Simulation summary

r²SCAN run on Al4CdSbAs3Se (#6), ε_biax = +1.5% in the (100) plane finished: computed Eg^dir = 1.235 eV
r²SCAN run on C15 Fe2Hf finished: magnetization M = 1.2 μB/atom [expt.: net moment 1.12 μB/atom (at 4.2 K)]
HSE06 run on WSe3O12 (#5), uniaxially strained by +2% along [001] finished: computed Eg^dir = 1.521 eV, strain energy = 2.878 meV atom⁻¹, uniaxial stress (+ tensile, − compressive) = 5.184 GPa
TASK run on Al6AsN5 (#157) finished: me* = 0.30 m_0
spline MEAM (force field) run on hcp Ta (P63/mmc) finished: energy relative to the Cccm phase = 53.18 meV atom⁻¹
PBEsol run on InCr4NiSe8 (F-43m), +1.5% uniaxial strain along [001] (remark: doubtful) finished: magnetization M = 0.8 μB/atom
LDA run on UFe4B (P6/mmm) (remark: doubtful) finished: magnetization M = 0.3 μB/atom
PBEsol run on Ga6Ni2Co3Rh (#139) finished: ΔEf = -0.4 eV atom⁻¹
PET-OMat-S (machine-learned potential) run on Al5Ga2As7 (#160) finished: θD from elastic constants = 362.8 K
r²SCAN run on ZnMoO4 (I41/a) finished: hole effective mass (harmonic mean over directions) = 2.958 m_0
OFR2 run on Ru5IrTaTi (#25) finished: DOS near EF (about ±0.2 eV) = 1.150 states/eV per atom
HSE06 run on ZnCdCa2Se4 (#42) finished: computed bandgap energy = 2.6 eV